At the DD-RSH-CAM with spin-orbit coupling level, Tl2Hg3Te4 [C2/c] (r2SCAN+rVV10 optimized structure) shows a computed band gap of 1.17 eV. Experimentally, it has an optical gap of 0.9 eV (at an unstated temperature).